Computed values

[PBEsol] KZrSbO5 in C2/c: theoretical minimum direct band gap = 1.808 eV
[HSE06] cotunnite (lead dichloride): theoretical minimum direct band gap = 5.051 eV [measured: band gap 4.86 eV (orthorhombic, 5 K, from n=1 and n=2 excitons, assumed hydrogenic, exciton series)]
[PBEsol] B2PAs in P-4m2, no. 115, -1.5% (100) biaxial strain: theoretical minimum direct band gap = 0.925 eV
[HISS+SOC] Ga2Al3As5 in Cm, no. 8, under 4 GPa pressure: theoretical minimum direct band gap = 2.929 eV
[SCAN+rVV10] Ga4AlP4As in I-4m2: theoretical minimum direct band gap = 1.634 eV
[HSE06] AuBiOSe in Cmme, no. 67, fixed AuBiOS cell (remark: doubtful): theoretical minimum direct band gap = 0.900 eV
[optB86b-vdW] GaAl2As3 in Imm2, no. 44, under 2 GPa pressure: theoretical minimum direct band gap = 1.593 eV
[B3PW91] Ga2AlP2As in I-4m2, no. 119, under 4 GPa pressure: theoretical minimum direct band gap = 2.741 eV
[revTPSS] SrCuSeF in P4/nmm, no. 129: theoretical minimum direct band gap = 1.324 eV [measured: SrCuSeF (P4/nmm): band gap 2.8 eV (film, UV-vis-NIR optical transmission)]
[ωB97X] AgPN2 in I-42d, no. 122, under 8 GPa pressure: theoretical minimum direct band gap = 9.559 eV
[HSE06] Cd2Zn2S3Se in Pmm2, no. 25: theoretical minimum direct band gap = 2.249 eV
[HISS+SOC] Mg2HgZn2Se5 in I-4m2, no. 119, under 0.5 GPa pressure: theoretical minimum direct band gap = 2.180 eV
[r2SCAN] Ca2SnSe2S in Imm2, no. 44, +1.5% (001) biaxial strain: theoretical minimum direct band gap = 1.606 eV
[HSE06] Rb2PbCd2Te4 in C2/m, no. 12, fixed Rb2PbCd2Se4 cell: theoretical minimum direct band gap = 1.795 eV
[AM05] BaPtSeO6 in P312, on the lattice of BaPtTeO6: theoretical minimum direct band gap = 1.650 eV
[GW (G0W0 from r2SCAN)] Au2SiS3 in Cc, no. 9: theoretical minimum direct band gap = 3.146 eV
[TASK] ScIn2AlN4 in P2/m, no. 10: theoretical minimum direct band gap = 2.612 eV
[SCAN0] indium(III) antimonide: theoretical minimum direct band gap = 0.890 eV [measured: band gap 0.17 eV (ZnS type, 298 K)]
[PBEsol] MgZrO3 in Imma: theoretical minimum direct band gap = 3.131 eV
[r2SCAN] LiAg2Al3O6 in C2/m, no. 12: theoretical minimum direct band gap = 2.477 eV
[mTASK] CaSc2ZrO6 in R3, no. 146, under 5 GPa pressure: theoretical minimum direct band gap = 6.112 eV
[HSE06+D3(BJ)] HfSn4S6Se4 in P3m1, +0.75% biaxial strain in the (0001) plane: theoretical minimum direct band gap = 1.698 eV
[HSE06] Ba3CdN2O in P4/mmm, no. 123: theoretical minimum direct band gap = 1.200 eV, GH = 30.25 GPa, Hill-averaged Young's modulus = 77.69 GPa, C11 = 92.13 GPa, C12 = 29.48 GPa, C13 = 41.78 GPa
[SCAN0] rock-salt cadmium(II) sulfide in Fm-3m, no. 225, under biaxial strain of +2% in the (001) plane, other dimensions fixed: theoretical minimum direct band gap = 3.411 eV [measured: unstrained CdS (P63mc): band gap 2.5 eV (298 K)]